Task: estimate the SOGGA result for Au substituting for Pd (next to 6 Ni and 6 Pd) in Co7Pd2Ni5 (space group P3m1) (16.7% Au).
Answer: average DOS within approximately ±0.4 eV of the Fermi level 1.236 states/eV per atom, spin polarization P close to the Fermi level -64.40 %, net spin magnetization integrated over the cell 45.66 μ_B and highest spin moment of any atom 1.764 μ_B

Task: estimate the BLYP+SOC result for the (101̄0) facet of WCo₄Al (space group P3̄m1, trigonal) (4.0 Å thick layer).
Answer: electron work function 4.1 eV

Task: estimate the r2SCAN+SOC result for Pd substituting for Rh in IrRhNi₂ (space group I4̄m2, tetragonal) (1-in-9 replacement).
Answer: average DOS within approximately ±0.4 eV of the Fermi level 1.290 states/eV per atom

Q: What does PBEsol give for the (100) facet of CsRbCaCl₄ (space group I4mm, tetragonal) (13.3 Å thick layer)?
A: The CBM depth below vacuum is 1.4 eV.

Q: What does vdW-DF2 give for Na substituting for Bi in trirutile-type MgBi₂O₆ (1-in-8 replacement) (remark: doubtful: it includes the strain energy of another functional's geometry)?
A: The energy of substitution is 4.2 eV.

Q: What does r2SCAN+SOC give for a neutral Ir-site vacancy (next to 8 Hf, 4 Ir and 2 Rh) in Hf₆Ir₅Rh (space group P1̄, triclinic) (supercell of 24 atoms)?
A: The average DOS within approximately ±0.4 eV of the Fermi level is 0.489 states/eV per atom.

Q: What does r2SCAN+D3(BJ) give for a free-standing 2D crystal of Ta₂AgF₁₂ (space group P1̄, triclinic) (1L)?
A: The cleaving energy is 0.2 J m-2.

Task: estimate the OFR2 result for the (112̄0) facet of NiAs-type aluminium phosphide (7.2 Å thick layer).
Answer: electron work function 5.7 eV

Q: What does optB88-vdW give for Sr₂AuAl₇ (space group P4mm, tetragonal)?
A: The average DOS within approximately ±0.4 eV of the Fermi level is 0.301 states/eV per atom.

Q: What does HSE06 give for In₄GaN₅ (space group Imm2, orthorhombic)?
A: The calculated Eg is 0.8 eV.
Measurements on Ga0.2In0.8N (alloy, P63mc) find a band gap of 0.98 eV (film, 10 K, photoluminescence).

Q: What does rev-vdW-DF2 give for Ge substituting for Al (next to 8 Al and 4 Cu) in CuAl₄ (space group I4/mmm, tetragonal) (Ge doping level: 25%)?
A: The average DOS within approximately ±0.4 eV of the Fermi level is 0.389 states/eV per atom.

Task: estimate the r2SCAN result for Pt substituting for Zn in 2H-zinc(II) selenide (1-in-18 replacement).
Answer: calculated maximum gap around the Fermi energy 0.665 eV and calculated HOMO-LUMO energy gap ΔEHL 0.366 eV
In the lab, undoped ZnSe (wurtzite, P63mc) shows a band gap of 2.8 eV.

Task: estimate the PBEsol result for Zr₂Ta₃Ir (space group P6₃/mmc, hexagonal).
Answer: elastic constant C33 302.5 GPa, elastic constant C44 81.69 GPa, ν (Hill average) 0.319, vL (polycrystal) 4.692 km s⁻¹, speed of sound (shear waves, polycrystal) 2.421 km s⁻¹ and ΘD (elastic) 303.0 K

Task: estimate the PBEsol result for Zn substituting for In in HfPdIn2 (space group P4/mmm) (1 in 16).
Answer: average DOS within approximately ±0.4 eV of the Fermi level 0.432 states/eV per atom

Task: estimate the MS0 result for Al substituting for Sn in SnGeN₂ (space group Ima2, orthorhombic) (1-in-8 replacement).
Answer: net spin magnetization integrated over the cell 0.984 μ_B and highest spin moment of any atom 0.176 μ_B

Q: What does HSE06 give for a slab model of the (100) surface of MgY₂S₃ (approximately 8 Å thick, {110} in cubic notation)?
A: The calculated Eg is 0.0 eV.

Task: estimate the HSE06 result for AuAg₄ (space group I4/m, tetragonal) (remark: doubtful: it includes the strain energy of another functional's geometry).
Answer: enthalpy of formation 0.0 eV per atom

Q: What does PBEsol give for a neutral Ag-site vacancy in Ca₂YAg (space group P4mm, tetragonal) (supercell of 32 atoms)?
A: The average DOS within approximately ±0.4 eV of the Fermi level is 1.196 states/eV per atom.

Task: estimate the BEEF-vdW result for a neutral W-site vacancy (site 3 of 3) in Ta₂W₃S₉Se (space group R3m, rhombohedral) (relative to the pure elements, supercell of 45 atoms) (remark: doubtful: it includes the strain energy of another functional's geometry).
Answer: E_form 5.2 eV

Q: What does SevenNet-0 (machine-learned potential) give for Br substituting for S (site 1 of 3) in Cu₂ZnSnS₄ (copper zinc tin sulfide) (space group Pmn2₁, orthorhombic) (1-in-16 replacement)?
A: The energy of substitution is 0.1 eV.

Task: estimate the r2SCAN+rVV10 result for Zn substituting for Cu in Cu₂O₃ (dicopper trioxide) (space group Fdd2, orthorhombic) (1-in-12 replacement).
Answer: energy of substitution -0.8 eV

Task: estimate the r2SCAN result for the (101) surface of SrRh2Sn2 (space group I4/mmm) (8.2 Å film).
Answer: calculated Eg 0.0 eV

Task: estimate the LDA result for the (100) surface of YIrSi3 (space group I4mm) (8.3 Å film).
Answer: electron work function 4.5 eV

Q: What does HSE06 give for the (110) facet of TiRu₂Ni₃Al₄ (space group P4mm, tetragonal) (6.3 Å thick layer) (remark: doubtful: it includes the strain energy of another functional's geometry)?
A: The γ_surf is 2.1 J m-2.